MgI₂ (magnesium iodide) (R3̄m, rhombohedral) / GW (G0W0@PBE) / theoretical band gap E_g 4.87 eV
δ-gallium selenide, +1.2% (0001) biaxial strain / HSE06@PBE / theoretical band gap E_g 1.25 eV [measured: GaSe (P63mc): band gap 3.5 eV (film, 1 layer, 77 K, scanning tunnelling spectroscopy)]
Hf₃ZrTa₂N₆ (hafnium zirconium tantalum nitride) (C2, monoclinic), +2.4% uniaxial strain parallel to [001] / PW91 / theoretical band gap E_g 0.00 eV
intermetallic MnCo₄Ni₃ (P4̄m2, tetragonal), +1.6% (100) biaxial strain / r2SCAN / theoretical band gap E_g 0.00 eV
SnSi₂O₆ (C222, orthorhombic) / mBJ / theoretical band gap E_g 5.48 eV
Hf₃TiAl₂C₂ (hafnium titanium aluminum carbide) (P3̄m1, trigonal), +0.75% (0001) biaxial strain / PBEsol / theoretical band gap E_g 0.00 eV
intermetallic MoRu (P6̄m2, hexagonal), pressure: 7.5 GPa / r2SCAN / theoretical band gap E_g 0.00 eV [measured: Mo0.5Ru0.5 (alloy) at ambient pressure: band gap 0 eV (a metal, no gap)]
Sr₂CaF₆ (strontium calcium fluoride) (Immm, orthorhombic) / PBE+D3 / theoretical band gap E_g 6.95 eV
Nb₃TaSi₈ (niobium tantalum silicide) (C222, orthorhombic) / r2SCAN / theoretical band gap E_g 0.00 eV
HfZr2SnS8 (I-4), at 4 GPa / PBE / theoretical band gap E_g 0.90 eV
zinc-blende gallium antimonide / r2SCAN (remark: doubtful) / theoretical band gap E_g 0.38 eV [measured: band gap 0.73 eV (zinc blende, 300 K, direct)]
Pb₃Mo₂O₇ (lead molybdenum oxide) (I4/mmm, tetragonal) / PBE / theoretical band gap E_g 0.00 eV
HfZrSn₂O₈ (hafnium zirconium tin oxide) (Cmm2, orthorhombic) / PBE0 / theoretical band gap E_g 4.85 eV
Na3LiBrCl3 (Ima2) / PBE / theoretical band gap E_g 4.31 eV
intermetallic In₂CoNiBi₂ (R3m, rhombohedral), [0001] axis strained by +2.25%, remaining dimensions unchanged / PBEsol / theoretical band gap E_g 0.00 eV
GaAlSb₂ (gallium aluminum antimonide) (P3m1, trigonal) / WC / theoretical band gap E_g 0.34 eV
H₂PbFe₂As₂O₁₀ (C2/m, monoclinic), ↑↓↑↓ spin stacking of (110) planes / PBE / theoretical band gap E_g 0.38 eV
Se (Pmma) / PBEsol / theoretical band gap E_g 0.00 eV [measured: Se (gray, helical chains, P3121): band gap 1.84 eV]
ScBSb₂ (Pmma, orthorhombic) / r²SCAN+rVV10 / theoretical band gap E_g 0.00 eV
rhombohedral bismuth selenide, +1% (0001) biaxial strain / LDA / theoretical band gap E_g 0.00 eV [measured: unstrained Bi2Se3 (tetradymite, R-3m): band gap 0.27 eV (298 K)]
GeSc2SeTe3, sheet / HSEsol / theoretical band gap E_g 0.30 eV
Sc₃GaO₆ (scandium gallium oxide) (R3, rhombohedral) / PBE0 / theoretical band gap E_g 6.96 eV
CaMgCd₂Cl₈ (calcium magnesium cadmium chloride) (P2/m, monoclinic), +3.38% shear, axes [010] and [100] / PBE / theoretical band gap E_g 3.81 eV
In₈Se₇S (P3m1, trigonal) / HSE06@PBE / theoretical band gap E_g 0.87 eV